First-principles data

When Rb2KMnCl5 [P4/mmm] is calculated with r2SCAN+rVV10, the maximum on-site magnetic moment is 4.33 Bohr magnetons, the μ_0M is 0.00 T and the energy gain of the FM state over the most stable alternative spin configuration is -66 meV per magnetic atom.
We ran r2SCAN+U on K4Ba3V4O15 [R-3m] and found that its volume per atom is 19.8 Å^3/atom.
We ran r2SCAN on K2BaCd3 [P6_3/mmc] and found that its density is 3.96 g/cm³, its decomposition energy ΔE_d (compound minus competing phases) is 131 meV/atom, its cohesive energy per atom is 1.25 eV atom⁻¹ and its DOS(E_F) is 0.68 per eV per atom.
When rhombohedral Ba2BiTaO6 is calculated with r2SCAN, the high-frequency dielectric constant ε_∞ (r2SCAN) is 5.14.
When AgAuF4 [C2/m] is calculated with HSE06, the theoretical E_g^dir is 2.93 eV.
We ran r2SCAN+rVV10 on BiCdO2I [P2_1/m] and found that its net spin moment is 0.00 μ_B/atom.
When ordered Cs0.5K0.5VCl3 [P-6m2] is calculated with r2SCAN+rVV10, the theoretical band-gap energy is 2.62 eV.
When NaCr2O4 [P2_1/m] is calculated with r2SCAN+rVV10, the ΔE_f is -2.27 eV atom⁻¹.
We ran r2SCAN+rVV10 on Cs2Hg3Se4 [Ibam] and found that its volume per atom is 32.1 Å^3/atom.
We ran r2SCAN on CuSe2 [Pnnm] and found that its volume per atom is 19.6 Å^3/atom. Experiment gives it a volume of 19.43 Å³/atom (diffraction).
We ran r2SCAN+rVV10 on TlW6Br9Cl4 [Imm2] and found that its density is 6.43 g/cm³, its decomposition energy ΔE_d (compound minus competing phases) is 33 meV/atom and its cohesive energy per atom is 4.25 eV atom⁻¹.
We ran r2SCAN on LuAgCd [P-62m] and found that its density is 10.03 g/cm³, its decomposition energy ΔE_d (compound minus competing phases) is 8 meV/atom, its cohesive energy per atom is 3.05 eV atom⁻¹ and its DOS(E_F) is 0.64 per eV per atom.
When CsLaHf2S6 [C2/m] is calculated with r2SCAN, the density is 4.10 g/cm³ and the cohesive energy per atom is 5.48 eV atom⁻¹.
When LiAg2TiCl6 [C2/m] is calculated with r2SCAN+U+rVV10, the ΔE_f is -1.39 eV atom⁻¹.
We ran r2SCAN on NaBa2NbO4(O2) [Amm2] and found that its net spin moment is 0.00 μ_B/atom.
We ran HSE06 on BaCdS2 [Pnma] and found that its theoretical band-gap energy is 2.64 eV.